Calculated properties

PBEsol predicts that AlGaN2 (R-3m) has a volume of 9 Å³/atom.

PW91 predicts that PbHgSSe (R3m, No. 160) has a volume of 32 Å³/atom.

Experimentally, RuO2 (P42/mnm) has a volume of 10.45 Å³/atom (diffraction). PET-MAD-S 1.6 (machine-learned potential) gives RuO2 (P42/mnm) a volume of 10 Å³/atom.

PBE+D3(BJ) gives ordered Cd₀.₅Zn₀.₅Se (R3m, No. 160) (+1% biaxial strain in the (0001) plane) a volume of 26 Å³/atom.

PBEsol gives the rubidium gold copper oxide Rb₆AuCuO₂ (P6̄m2, No. 187) a volume of 33 Å³/atom.

WC gives ordered In₀.₅Al₀.₅P₀.₇₅As₀.₂₅ (Pmm2, No. 25) a volume of 24 Å³/atom.

Experimentally, unstrained SiC (P3m1) has a volume of 10.35 Å³/atom (diffraction). PET-MAD-S 1.6 (machine-learned potential) predicts that 21R-SiC (-1.6% biaxial strain in the (0001) plane) has a volume of 10 Å³/atom.

GFN1-xTB (tight binding) gives ordered GaP₀.₂As₀.₈ (I4̄m2, No. 119) a volume of 24 Å³/atom.

PBEsol gives ordered K₀.₅Li₀.₅NbO₃ (R32, No. 155) (at 8 GPa) a volume of 11 Å³/atom.

In experiments on unstrained CaCO3 (Ama2), the volume is 12.22 Å³/atom (diffraction). PBE gives CaCO3 (Ama2) (+1% biaxial strain in the (001) plane) a volume of 13 Å³/atom.

PBE+D3(BJ) predicts that TaSTe (P6̄m2, No. 187) has a volume of 22 Å³/atom.

PBE predicts that Ga2AlAs2Sb (I-4m2) has a volume of 26 Å³/atom.

MACE-MPA-0 (machine-learned potential) predicts that the cobalt nickel silicide CoNi₄Si₁₀ (R3̄m, No. 166) (-1.5% uniaxial strain along [0001]) has a volume of 13 Å³/atom.

PBEsol predicts that ordered Ta₀.₅Nb₀.₅N (Imm2, No. 44) (-3% biaxial strain in the (001) plane) has a volume of 10 Å³/atom.

PBE predicts that ordered Sn₁.₅Ge₀.₅C (I4̄m2, No. 119) (+1.5% uniaxial strain along [110]) has a volume of 20 Å³/atom.

Experiment gives RbVF3 (Pm-3m) a volume of 14.63 Å³/atom (diffraction). PET-OMat-S (machine-learned potential) gives perovskite RbVF₃ a volume of 16 Å³/atom.